Computed values

AIREBO (force field) predicts that hexagonal diamond (carbon) (-4.5% isotropic strain within the (101̄0) plane) has an average volume per atom of 5.1 Å³ per atom. As measured, unstrained C (P63/mmc) has a volume of 5.56 Å³/atom (diffraction). DFT (PBEsol) gives cesium peroxide (CsO) (Immm) (ε_[001] = +1%, uniaxial) an average volume per atom of 25.5 Å³ per atom. Experiment gives unstrained CsO (Immm) a volume of 26.11 Å³/atom (diffraction). PET-MAD-S 1.6 (machine-learned potential) predicts that bcc lithium (input structure in space group I4̄3d) has an average volume per atom of 21.4 Å³ per atom. When it is measured, the volume is 21.61 Å³/atom (293 K, diffraction). SevenNet-l3i5 (machine-learned potential) predicts that ordered Mg₀.₅Hg₀.₅Te (R3m) has an average volume per atom of 36.0 Å³ per atom. GFN1-xTB (tight binding) gives Al₄PSbAs₂ (I4̄) (+0.8% isotropic strain within the (001) plane) an average volume per atom of 22.5 Å³ per atom. DFT (PBEsol) gives SrCaTi₂O₆ (I4̄2m) (-1.5% isotropic strain within the (001) plane) an average volume per atom of 11.2 Å³ per atom. DFT (PBE) gives Sn₂NP (R3̄m) an average volume per atom of 17.9 Å³ per atom. PET-MAD-S 1.6 (machine-learned potential) predicts that YLuSi₂O₇ (C2) has an average volume per atom of 12.8 Å³ per atom. PET-OMAD-S (machine-learned potential) predicts that Ag₃Cu₃Sn₂ (Pm) (ε_[010] = -1.5%, uniaxial) has an average volume per atom of 16.0 Å³ per atom. PBE+D3(BJ) gives InGa2AlTe4 (P3m1) an average volume per atom of 31.2 Å³ per atom. DFT (PBE) predicts that NaGaSi₂O₆ (C2/c) (ε_[100] = +2.25%, uniaxial) has an average volume per atom of 11.1 Å³ per atom. In experiments on unstrained NaGaSi2O6 (C2/c), the volume is 10.40 Å³/atom (110 K, diffraction). PET-OMat-S (machine-learned potential) gives Hg₂Zn₂S₃Se (P3m1) (+1.2% isotropic strain within the (112̄0) plane) an average volume per atom of 24.6 Å³ per atom.